Simulation summary

crystal & space group & system & functional & mean atomic volume [Å^3/atom] & experiment \\
\hline
CrVMoN$_{3}$ & P3m1, #156 & at 4.5 GPa & SevenNet-l3i5 (machine-learned potential) & 9.1 & - \\
fcc cobalt metal & - & - & DFT (PBE) & 10.9 & volume = 11.17 Å³/atom (diffraction) \\
SnGeO$_{2}$ & P4/nmm, #129 & -0.75% biaxial strain in the (001) plane & rev-vdW-DF2 & 15.9 & - \\
calcite-type iron(III) borate & R-3c, #167 & spins alternating (0001) planes & DFT-LDA & 8.4 & FeBO3 (R-3c): volume = 8.95 Å³/atom (diffraction) \\